Computed values

When gold(III) bromide (AuBr3) (space group P-1) (at 4.5 GPa) is calculated with r2SCAN+D3(BJ), the average volume per atom is 25.5 Å^3/atom. In the lab, AuBr3 (P21/c) at ambient pressure shows a volume of 30.66 Å³/atom (diffraction). When HfV3N4 (space group I4/mmm) is calculated with HSE06, the ΔH_f is -1.13 eV atom⁻¹. When YAgAl (space group P-62m) is calculated with PBEsol, the average volume per atom is 20.7 Å^3/atom. We ran LDA on PbPd2Mn (space group Fm-3m) and found that its magnetic moment is 1.06 μB/atom. When GeSi2 (space group Imma) (at 4 GPa) is calculated with LDA, the average volume per atom is 19.7 Å^3/atom. We ran PBEsol on WAlO4 (space group Cmmm) (+2% biaxial strain in the (001) plane, other dimensions held) and found that its lowest zone-center optical phonon frequency (negative if imaginary) is 177.2 cm⁻¹. When AuLi3 (space group Fm-3m) is calculated with WC, the average volume per atom is 15.4 Å^3/atom. Experimentally, it has a volume of 15.64 Å³/atom (diffraction). When Hg3GeS4 (space group P1) is calculated with rVV10, the lowest zone-center optical phonon frequency (negative if imaginary) is 27.61 cm⁻¹. When Y2SiMoO8 (space group I-4) (+2.4% biaxial strain in the (001) plane, other dimensions held) is calculated with r²SCAN, the average distance from each atom to its closest neighbor is 1.835 angstrom, the shortest Mo–X distance (X in the first shell) is 1.786 angstrom and the longest Mo–neighbour distance in the first coordination sphere is 1.786 angstrom. We ran r²SCAN on Ni2CoZr3Si3 (space group P-62m) and found that its ΔH_f is -0.79 eV atom⁻¹. When AlMo (space group P4/nmm) is calculated with PBEsol, the density of states N(E) averaged over approximately E_F ± 0.2 eV is 0.492 states/eV per atom, the mean magnitude of the group velocity on the Fermi surface is 4.531 10⁵ m/s, the VRH shear modulus G is 105.1 GPa, the Hill Young's modulus E_H is 263.2 GPa, the elastic stiffness c11 is 302.1 GPa and the elastic stiffness c12 is 101.3 GPa. When ordered BiTe0.5S0.5 (space group R3m) is calculated with r²SCAN (remark: without LO-TO splitting), the highest optical phonon frequency at Γ is 137 cm⁻¹. When RuTaLiGe (space group F-43m) is calculated with r²SCAN, the harmonic mean of the directional hole effective masses is 0.580 m0. We ran SevenNet-0 (machine-learned potential) on Ni2HfSi2 (space group I4/mmm) and found that its average volume per atom is 13.6 Å^3/atom. When Cd2Tl3Cl7 (space group I4/mmm) is calculated with r2SCAN+rVV10, the ΔH_f is -1.31 eV atom⁻¹. When AlAg2BSe4 (space group I-4) is calculated with r²SCAN, the harmonic mean of the directional hole effective masses is 0.774 m0, the VRH shear modulus G is 17.71 GPa, the Hill Young's modulus E_H is 48.89 GPa, the elastic stiffness c11 is 94.19 GPa, the elastic stiffness c12 is 57.22 GPa and the elastic stiffness c13 is 58.67 GPa. We ran rev-vdW-DF2 on Ag2Cs3Cl (space group P4/mmm) and found that its average volume per atom is 41.1 Å^3/atom. When ordered Zn0.25Cd0.5Hg0.25Se (space group Pmm2) is calculated with HSE06, the theoretical bandgap is 1.16 eV. When aluminum monoxycarbide (Al2CO) (space group I-42d) is calculated with WC, the theoretical bandgap is 1.80 eV. We ran vdW-DF2 on Na2LiAu3C6 (space group R32) and found that its average volume per atom is 20.3 Å^3/atom. We ran HSE06 on lanthanum niobate (LaNbO4) (space group Cmc21) and found that its average volume per atom is 13.6 Å^3/atom. As measured, LaNbO4 (C2/c) has a volume of 13.85 Å³/atom (diffraction). When SnAuBa (space group P63/mmc) is calculated with OFR2, the density of states N(E) averaged over approximately E_F ± 0.2 eV is 1.002 states/eV per atom. When Cu5Pt3 (space group R-3m) is calculated with PBEsol, the average volume per atom is 13.0 Å^3/atom. We ran r²SCAN on Tl3TeCl (space group C2/m) and found that its harmonic mean of the directional hole effective masses is 0.875 m0.